First-principles data

| Compound | Space group | System | Functional | Remark | Calculated band gap [eV] | experiment |
|---|---|---|---|---|---|---|
| AlInO3 | R3c | -3% uniaxial strain along [11-20] | PBE+D3 | - | 2.70 | - |
| Ge2Y2Te5 | P-3m1 | - | DFT-HSE06 | - | 1.32 | - |
| rock-salt PbTe | Fm-3m | - | DFT-r2SCAN | - | 1.09 | band gap 0.31 eV (rock salt, 300 K) |
| CsAgF2 | P4/mmm | - | PBE+D3 | - | 1.62 | - |
| GaAl₂N₃ | Immm | - | GW (G0W0 from PBE) | - | 3.82 | GaAl2N3 (alloy, P63mc): band gap 4.87 eV (film, optical transmittance and reflectance) |
| Sn₂Zr₃CGe₄ | Imm2 | - | DFT-PBEsol | - | 0.00 | - |
| AlBNP | P-6m2 | - | HSEsol | - | 0.41 | - |
| Cd3HgTe4 | P-43m | - | HSE06@PBE | - | 1.06 | Cd0.75Hg0.25Te (alloy, F-43m): optical gap 1.15 eV (film, electrodeposited as x = 0.72, annealed at 300 C with Hg loss, optical absorption) |
| Ta2Si4C5 | R-3m | - | optB88-vdW | - | 0.00 | - |
| C14 Be₂Cr | - | -2.4% biaxial (10-10) strain at constant perpendicular cell length | DFT-PBE | doubtful | 0.00 | - |
| GaAlN₂ | Ima2 | - | DFT (LDA) | - | 2.93 | - |
| GaSb4As5 | Cm | - | DFT-r2SCAN | - | 0.88 | - |
| Sn₄Ge₄Se₇Te | Pm | +3% strain along the [100] axis, no transverse cell relaxation | HSE06@PBE | - | 1.19 | - |
| B₂TaNbO₈ | I-4m2 | - | HSE06@PBE | - | 5.21 | - |
| 2H-SiC | P6₃mc | +1% strain along the [0001] axis, no transverse cell relaxation | HSE06@PBE | - | 3.17 | unstrained SiC (2H, P63mc): band gap 3.2 eV |
| AlBN2 | P3m1 | - | DFT-PBEsol | - | 4.02 | - |
| KYHf₂O₆ | Fm-3m | - | DFT-PBE | - | 2.60 | - |
| antiperovskite MgCNi₃ | - | (001) biaxial strain, ε = -1.6% | SCAN | - | 0.00 | unstrained MgCNi3 (Pm-3m): band gap 0 eV (a metal, no gap) |
| Cs₂PtH₃F₃ | Fmm2 | - | optB88-vdW | - | 2.34 | - |
| SiGe | Imm2 | -2.25% biaxial (100) strain at constant perpendicular cell length | GFN1-xTB (tight binding) | doubtful: the gap is so narrow that the bands may be crossed or inverted | 0.10 | Si0.5Ge0.5 (alloy, amorphous): optical gap 1.43 eV (film, hydrogenated a-Si,Ge:H, about 50 at.% Ge, magnetron sputtered, Tauc plot) |
| HfSSe | P3m1 | - | GW (G0W0 from LDA) | - | 1.16 | - |
| AlN | - | 2D sheet | DFT-r2SCAN | - | 3.46 | - |
| La₂Hf₂O₇ pyrochlore | - | - | DFT-HSE06 | - | 6.04 | La2Hf2O7 (Fd-3m): band gap 5.6 eV (film, photoconductivity) |
| rutile-type ZrO₂ | - | (001) biaxial strain, ε = -0.75% | MS2 | - | 4.02 | unstrained ZrO2 (phase not stated): band gap 5.8 eV (indirect) |